Computed values

- monoclinic Li2C2O4 (space group P2_1/c, #14): r2SCAN meta-GGA formation energy -1.71 eV per atom [observed: formation enthalpy = -1375 kJ/mol (powder, 298.15 K, solution calorimetry)]
- tetragonal Sc3Ti3Al2Ge2 (space group P4mm, #99): DFT (PBE) formation energy -0.58 eV per atom